## Pb7Bi4Se13 (C2/m)
GGA-PBEsol results
lattice constant a: 13.995 Å
lattice constant b: 4.205 Å
lattice constant c: 23.454 Å
cell angle β: 96.69 degrees
observed: a = 13.991, b = 4.262, c = 23.432 Å (300 K, on the paper's own axes)

## CsInCl3 (I4/m), on the r2SCAN+rVV10 structure
PBEsol-1/2 results
computed band gap: 2.4 eV
observed: optical gap = 2.9 eV (charge-ordered distorted double perovskite, 300 K, optical absorbance in diamond anvil cell)